DFT results

Ga2S2Se (P-3m1)
functional: PBE+D3(BJ)
average volume per atom: 22 Å3/atom

TaVO5 (P2_1/m), uniaxially strained by -1% along [100]
functional: PBEsol
average volume per atom: 13 Å3/atom
lab value: unstrained TaVO5 (Pnma): volume 16.19 Å³/atom (diffraction)

Sc3InAl2N6 (P4mm), +0.8% isotropic strain within the (001) plane
functional: PBE
average volume per atom: 11 Å3/atom

GeSiCSn (Cm), +1.5% biaxial strain in the (100) plane
functional: PET-OMat-S (machine-learned potential)
average volume per atom: 20 Å3/atom

Au3Ag3Sn2 (Pmm2), uniaxially strained by -1.6% along [010]
functional: PET-OMAD-S (machine-learned potential)
average volume per atom: 19 Å3/atom

Cs4GaVAs4 (I222), -2.4% isotropic strain within the (010) plane
functional: PBEsol
average volume per atom: 34 Å3/atom

VSnS4 (Cmmm), at 1.5 GPa
functional: PET-OMat-S (machine-learned potential)
average volume per atom: 21 Å3/atom

SbTaP2I2 (P-6m2)
functional: PBE+D3(BJ)
average volume per atom: 27 Å3/atom